Computed values

AlBN$_{2}$ (P$\bar{4}$m2), -2% (110) biaxial strain; optB88-vdW; effective mass of electrons 0.43 mₑ
wurtzite AlN (P63mc); revPBE; effective mass of electrons 0.30 mₑ
ZnO (F-43m), -1.2% uniaxial strain along [110]; DFT-LDA; effective mass of electrons 0.12 mₑ [measured: unstrained ZnO (hexagonal (C6v), P63mc): electron mass 0.28 m_e (single crystal)]
magnesium aluminate spinel; DFT (PBEsol); effective mass of electrons 0.37 mₑ
ordered ZnS$_{0.5}$Te$_{0.5}$ (R3m), uniaxial [0001] strain of -1.5%; PBE+U; effective mass of electrons 0.14 mₑ
anti-CdCl2-type cesium oxide (R$\bar{3}$m), at 4.5 GPa; DFT-LDA; effective mass of electrons 0.50 mₑ
zinc-blende Si$_{0.5}$Ge$_{0.5}$; GFN1-xTB (tight binding); effective mass of electrons 0.30 mₑ
BAlP2 (P-4m2); DFT (PBEsol); effective mass of electrons 0.43 mₑ
ordered Mg$_{0.5}$Zn$_{0.5}$O (P$\bar{4}$m2), +1% (100) biaxial strain; SCAN; effective mass of electrons 0.29 mₑ
CuAu-ordered Ga$_{0.5}$Al$_{0.5}$N, +2.4% (001) biaxial strain; DFT (PBE); effective mass of electrons 0.25 mₑ
YInN$_{2}$ (P$\bar{4}$m2); DFT (PBE); effective mass of electrons 0.21 mₑ
wurtzite copper(I) chloride (P6$_{3}$mc); DFT (PBEsol); effective mass of electrons 0.21 mₑ [measured: CuCl (F-43m): electron mass 0.5 m_e (quoted handbook value)]
Li4Zn4AsP3 (P-43m); DFT (PBEsol); effective mass of electrons 0.29 mₑ
Na$_{2}$LiY$_{3}$S$_{6}$ (C2/m); DFT (PBEsol) (remark: doubtful); effective mass of electrons 0.50 mₑ
ScYGaN$_{3}$ (P3m1), fixed ScInGaN$_{3}$ cell; DFT-LDA; effective mass of electrons 0.34 mₑ
YScAlN3 (P3m1); LAK; effective mass of electrons 0.34 mₑ